With r2SCAN+D3(BJ), we obtain for a neutral Zn-on-Sc antisite (next to 4 Al, 1 Pd and 3 Zn) in Sc4PdZnAl2 [R-3m] (32-atom cell, from the pure elements) a ΔEf of 1.0 eV.

Calculations on Ti3AuN2 [P63/mmc] with PBEsol+DMFT yield a max. long-lived d moment (PM state) of 0.128 μ_B and a largest instantaneous d-shell magnetic moment of 1.508 μ_B.

With LDA, we obtain for In substituting for Zn (site 4 of 7) in ordered Cd0.125Zn0.875S [Pm] (1 out of 14) a calculated largest Eg near the Fermi energy of 1.376 eV and a calculated energy of the lowest unoccupied state relative to the highest occupied state of 0.000 eV.

Calculations on the neutral Y vacancy in YZnIn6 [P4/mmm] (32-atom simulation cell) with r²SCAN yield a near-Fermi-level density of states (DOS, window half-width ≈ 0.4 eV) of 0.449 states/eV per atom.

With r2SCAN+D3(BJ)-ATM, we obtain for neutral interstitial Nb in Sr3Nb2O7 [I4/mmm] (24-atom simulation cell) a near-Fermi-level density of states (DOS, window half-width ≈ 0.4 eV) of 0.353 states/eV per atom.

Calculations on a neutral Cu interstitial in SrCu3O4 [Cmmm] (32-atom cell) with r²SCAN (remark: doubtful: the moment doesn't fit the electron count, so bands are partly filled on this k-mesh) yield a M_tot per cell of 4.021 μ_B and a highest spin magnetic moment among all atomic sites of 0.547 μ_B.

Calculations on Co3Cu [Pmmn] with r²SCAN yield a ΔHf of 0.1 eV atom⁻¹.

Calculations on Rb2MgFeH6(11-20) surface [P-3m1] (11.9-Å-thick slab) with r²SCAN yield a calculated direct gap Eg,dir of 1.080 eV.

With HSE, we obtain for PdAu2Sn2(001) surface [C2/c] (13.1-Å-thick slab) a near-Fermi-level density of states (DOS, window half-width ≈ 0.2 eV) of 0.343 states/eV per atom.

Calculations on Hf substituting for Ti (site 1 of 2) in TaTi3C4 [Cmmm] (1 out of 12) with r²SCAN yield a near-Fermi-level density of states (DOS, window half-width ≈ 0.4 eV) of 0.228 states/eV per atom.

Calculations on BaAg2Ga3 [P6/mmm] with PET-MAD-S 1.6 (machine-learned potential) yield a Voigt–Reuss–Hill shear modulus of 26.04 GPa, a Young's modulus (Voigt–Reuss–Hill average) of 68.00 GPa, a second-order elastic constant C11 of 87.27 GPa, a second-order elastic constant C12 of 38.92 GPa, a second-order elastic constant C13 of 40.81 GPa and a second-order elastic constant C33 of 113.5 GPa.

With HSE12, we obtain for a 2D sheet of ordered GeS0.5Se0.5 [P21/c] (1 ML) a calculated band gap of 2.1 eV. Experimentally, bulk GeS0.5Se0.5 (alloy, Pnma) has a band gap of 1.28 eV (optical absorption).

With GGA-PBEsol, we obtain for GaAl2B2P5 [Imm2] a ΔHf of -0.3 eV atom⁻¹.

With GGA-PBEsol, we obtain for AgBiW2O8 [I-4] a calculated largest Eg near the Fermi energy of 2.342 eV and a calculated energy of the lowest unoccupied state relative to the highest occupied state of 2.342 eV.

With GGA-PBEsol, we obtain for In3Al2PSb4(11-20) surface [R3m] (6.6-Å-thick slab) a calculated direct gap Eg,dir of 0.345 eV.

Calculations on Rb2WF4Cl2 [C2/m] with PET-MAD-S 1.6 (machine-learned potential) (remark: without LO-TO splitting) yield a highest-frequency Γ mode without LO–TO splitting of 602 cm^-1.

With PET-OMAD-S (machine-learned potential), we obtain for Ag2Al2STe3 [C2] a Voigt–Reuss–Hill shear modulus of 17.31 GPa, a Young's modulus (Voigt–Reuss–Hill average) of 46.51 GPa, a Γ-point frequency of the computational cell's topmost phonon branch of 390.4 cm^-1, a Poisson's ratio (Voigt–Reuss–Hill average) of 0.343, a longitudinal wave speed cL in a polycrystal of 3.736 km/s and a polycrystalline transverse sound velocity of 1.825 km/s.

Calculations on the (11-20) surface of ScZrSnC [P63mc] (5.0 Å film) with GGA-PBEsol yield a calculated band gap of 0.0 eV.

With HSE, we obtain for a neutral Cd vacancy (site 1 of 6) in Cd8S7Se [Pmm2] (32-atom cell) (remark: doubtful: the run may have ended in a false, metastable or unconverged electronic or spin state) a calculated largest Eg near the Fermi energy of 1.980 eV and a calculated energy of the lowest unoccupied state relative to the highest occupied state of 0.000 eV.

With MACE-MPA-0 (machine-learned potential), we obtain for V4MoPt5(110) surface [P4/mmm] (5.7-Å-thick slab) a specific surface energy of 2.4 J/m².

With GGA-PBEsol, we obtain for BeNa2SiSe4 [I-4] a ΔHf of -0.8 eV atom⁻¹.

Calculations on Ga substituting for Pt in bismuth platinate [Fd-3m] (1 out of 8) with GGA-PBEsol yield a ΔE_sub of -3.1 eV.

With SevenNet-0 (machine-learned potential), we obtain for NiGe4(101) surface [P4/nbm] (7.6-Å-thick slab) a specific surface energy of 0.3 J/m².

With PET-MAD-S 1.6+D3(BJ) (machine-learned potential), we obtain for Cu2TeBr6 [R-3] a Voigt–Reuss–Hill shear modulus of 8.46 GPa, a Young's modulus (Voigt–Reuss–Hill average) of 21.71 GPa, a second-order elastic constant C11 of 41.65 GPa, a second-order elastic constant C12 of 16.13 GPa, a second-order elastic constant C13 of 6.55 GPa and a second-order elastic constant C33 of 20.71 GPa.